First-principles data

HfTaTe₄ in P2/m by PBE+D3(BJ) -> volume 26.8 Å³ per atom
Hg₃CdSeTe₃ in Pmm2 by Stillinger-Weber (force field) -> lowest Γ-point phonon frequency excluding acoustic modes (imaginary reported as negative) 41.27 cm-1
Zn₂MgO₃ in P3m1, biaxially strained by +1.5% in the (0001) plane by DFT-r2SCAN -> lattice parameter along the a axis 3.302 Å, c-axis lattice parameter 15.24 Å, D_calc 4.686 g/cc, ⟨dNN⟩ 1.982 Å, min. Mg–1NN distance 1.972 Å, largest Mg–ligand distance in the first coordination shell 1.984 Å
GeSi₂N₄ in Pm, uniaxial [001] strain of +1.6% by GFN1-xTB (tight binding) -> volume 11.9 Å³ per atom
yttrium dodecaboride (YB₁₂) in Fm3̄m by DFT-PBE (remark: doubtful) -> DOS within ~0.4 eV of EF 0.076 states/eV per atom
YHg in Pm-3m, -1% biaxial strain in the (001) plane by PET-OMat-S (machine-learned potential) (remark: without LO-TO splitting) -> highest-frequency Γ mode without LO–TO splitting 92 cm-1
Ti₂SiGe in P6̄m2, biaxially strained by -2.4% in the (0001) plane by DFT-PBEsol -> Fermi-surface average of vF 2.667 10⁵ m/s, ΔE vs. the undeformed cell 5.564 meV per atom, average in-plane normal stress (+ tensile, − compressive) -1.600 GPa
NbTi3C4 in Pmmm, -1.2% biaxial strain in the (001) plane by GFN1-xTB (tight binding) -> ΔE vs. the undeformed cell 4.294 meV per atom, average in-plane normal stress (+ tensile, − compressive) -6.372 GPa
HfSi₂O₆ in C2 by DFT-PBEsol -> D_calc 3.927 g/cc, ⟨dNN⟩ 1.659 Å, lattice parameter along the a axis 9.838 Å, unit-cell parameter b 4.911 Å, c-axis lattice parameter 5.791 Å, angle between the a and c axes of the conventional cell 92.22 deg
SbAlPAs in Pmm2 by PW91 -> DOS within ~0.2 eV of EF 0.252 states/eV per atom
CsRbGe2Cl6 in Pm, +0.8% uniaxial strain along [100] by DFT-PBEsol -> calculated Eg 3.60 eV
SnSiC₂ in P3m1 by DFT-PBE -> calculated direct gap Eg,dir 1.867 eV
Ga₄PAs₃ in I4̄2m by DFT-PBE -> volume 23.0 Å³ per atom
Fe₂CuSr₃O₆ in P4/mmm, biaxially strained by +1.6% in the (001) plane by PET-OMat-S (machine-learned potential) -> volume 14.4 Å³ per atom
SnZnAg₆ in Pmm2, biaxially strained by +1.2% in the (100) plane by DFT-PBEsol -> largest Ag–ligand distance in the first coordination shell 3.068 Å, ε⊥ (normal to the (100) plane) -1.184 %
CuCo₂Nb in P3m1 by MACE-MPA-0 (machine-learned potential) (remark: without LO-TO splitting) -> highest-frequency Γ mode without LO–TO splitting 235 cm-1
SnMn₃N in R3̄m by optB88-vdW -> DOS within ~0.4 eV of EF 0.756 states/eV per atom, maximum site-projected spin moment 2.484 Bohr magnetons [expt.: SnMn3N (Pm-3m): ordered moment 2.5 μB (powder, for Mn, 250 K, neutron diffraction)]
Ga₄P₃As in R3m by PET-OMAD-S (machine-learned potential) -> enthalpy of formation -0.37 eV atom⁻¹
Al₂Ga₂InN₅ in R3m by DFT-PBEsol -> volume 11.8 Å³ per atom
SnNbTe₄, isolated sheet by DFT-r2SCAN -> DOS within ~0.2 eV of EF 0.298 states/eV per atom
Zn₄Hg₄S₅Se₃ in Cm by DFT-r2SCAN -> volume 23.8 Å³ per atom
NiCoRu in I4mm by DFT-PBEsol -> lattice parameter along the a axis 2.552 Å, c-axis lattice parameter 10.46 Å, D_calc 10.66 g/cc, ⟨dNN⟩ 2.477 Å
Mo₂SeTe₃ in P3m1, biaxially strained by +1.2% in the (0001) plane by HSE06@PBE -> calculated direct gap Eg,dir 1.257 eV
MoGeSi in I4mm, +2% (001) biaxial strain, out-of-plane dimension fixed by DFT-r2SCAN (remark: doubtful) -> DOS within ~0.2 eV of EF 0.083 states/eV per atom
sodium tetrafluoroaurate(III) (NaAuF₄) in I4/mcm, biaxially strained by +2% in the (110) plane by DFT-PBE (remark: doubtful) -> orientationally averaged effective hole mass (harmonic average) 2.596 m0
NaLiTa2Se6 in R3 by HSE06@PBE -> calculated Eg 1.40 eV
tau-Ni₂₁Nb₂B₆ by DFT-PBE -> maximum site-projected spin moment 0.000 Bohr magnetons
Sn2SiGe3 in Imm2 by DFT-PBEsol -> largest Ge–ligand distance in the first coordination shell 2.624 Å
Na8Al3InPb4 in P-6m2 by DFT-r2SCAN -> calculated Eg 0.00 eV
Al₃N₂P in P3m1 by PET-OMat-S (machine-learned potential) (remark: without LO-TO splitting) -> highest-frequency Γ mode without LO–TO splitting 768 cm-1
Ga₂In₃P₂As₃ in R3m, at p = 3 GPa by PBE0 -> calculated direct gap Eg,dir 1.508 eV
copper(I) chromite (CuCrO₂) in C2/m, at p = 20 GPa by DFT-PBEsol -> maximum site-projected spin moment 2.386 Bohr magnetons [expt.: CuCrO2 (R-3m) at ambient pressure: ordered moment 2.8 μB (single crystal, for Cr, 5 K, neutron diffraction)]